DFT results

We ran HSE06 hybrid DFT on ScN in P63/mmc and found that its calculated band-gap energy is 1.07 eV. Experimentally, ScN (rock salt, Fm-3m) has a band gap of 1.2 eV (ARPES).
We ran GGA-PBEsol on ThCu2H2 in P6/mmm and found that its calculated band-gap energy is 0.00 eV.
We ran r²SCAN+D3(BJ) on Mo3ReS8 in P-6m2 (-3.6% (0001) biaxial strain, out-of-plane dimension fixed) and found that its calculated band-gap energy is 0.00 eV.
When WMoS4 in R3m ((0001) in-plane biaxial strain of -1.2%) is calculated with PBE+D3(BJ), the calculated band-gap energy is 0.85 eV. In the lab, Mo0.5W0.5S2 (R3m) shows a band gap of 2.2 eV (nanostructure, 1 layer, 295 K, scanning tunnelling spectroscopy).
When W2Se3Te in P-3m1 is calculated with DFT-LDA, the calculated band-gap energy is 0.63 eV.
When HgSO4 in F-43m (at 2 gigapascals) is calculated with HSE06@PBE, the calculated band-gap energy is 3.87 eV. As measured, HgSO4 (Pmn21) at ambient pressure has a band gap of 4.13 eV (298 K, UV-Vis-NIR transmittance).
When Ga2PF in R3m is calculated with rev-vdW-DF2, the calculated band-gap energy is 0.87 eV.
When wolframite-type ScNbO4 in P2/c is calculated with GW (G0W0 from PBE), the calculated band-gap energy is 5.19 eV. Measurements on it find a band gap of 4.8 eV (monoclinic wolframite-type, powder, UV-vis diffuse reflectance).
We ran PBE+SOC on RbAu in Pm-3m (at the lattice parameters of CsAu) and found that its calculated band-gap energy is 0.65 eV.
When β-GaS in P63/mmc is calculated with GGA-PBEsol, the calculated band-gap energy is 1.50 eV. As measured, it has a band gap of 2.4 eV (approximate).
We ran r2SCAN meta-GGA on YScO3 in R-3 and found that its calculated band-gap energy is 5.01 eV. Experiment gives YScO3 (phase not stated) a band gap of 5.8 eV (film, co-sputtered on Ge).
We ran PBE0@PBE on a two-dimensional (2D) nanosheet of TlI and found that its calculated band-gap energy is 4.18 eV.
When WMoSe2Te2 in P-6m2 ((0001) in-plane biaxial strain of -1.2%) is calculated with r²SCAN+rVV10, the calculated band-gap energy is 0.59 eV.
When rock-salt CaS in Fm-3m ((111) in-plane biaxial strain of +1.2%) is calculated with GW (G0W0 from PBE), the calculated band-gap energy is 4.15 eV. Experiment gives unstrained CaS (Fm-3m) a band gap of 4.41 eV.
When Li4Tl2CTe in R-3m is calculated with LAK, the calculated band-gap energy is 0.00 eV.
We ran r²SCAN0 on PbZnSeTe in R3m (at the lattice parameters of CdZnSeTe) and found that its calculated band-gap energy is 1.57 eV.
We ran GW (G0W0 from PBEsol) on orthorhombic perovskite BaTiO3 and found that its calculated band-gap energy is 3.80 eV. Experimentally, BaTiO3 (P4mm) has a band gap of 3.3 eV (n-type).
When LaTaO4 in P-4m2 (on the lattice of YTaO4) is calculated with HSE06 hybrid DFT, the calculated band-gap energy is 3.20 eV.
We ran GGA-PBE on rock-salt RbI and found that its calculated band-gap energy is 3.94 eV. Experiment gives RbI (Fm-3m) a band gap of 6.1 eV (rocksalt).
When AlB3P4 in P-6m2 is calculated with r²SCAN+rVV10, the calculated band-gap energy is 0.63 eV.
When InGaAl2N4 in P3m1 (+1% uniaxial strain along [1-100]) is calculated with PBEsol+D3, the calculated band-gap energy is 1.21 eV.
We ran revPBE on HfTi6N7 in C2/m (uniaxially strained by -2.4% along [001], zero transverse strain) and found that its calculated band-gap energy is 0.00 eV.
We ran GGA-PBEsol on Ti2WVSi4 in Pmmm and found that its calculated band-gap energy is 0.00 eV.
When Ga4P3As in Amm2 (uniaxially strained by +2.25% along [100], zero transverse strain) is calculated with HSE06@PBE, the calculated band-gap energy is 1.94 eV. As measured, GaP0.75As0.25 (alloy, F-43m) has a band gap of 2.12 eV (300 K, indirect, single-crystal epitaxial film, optical measurement).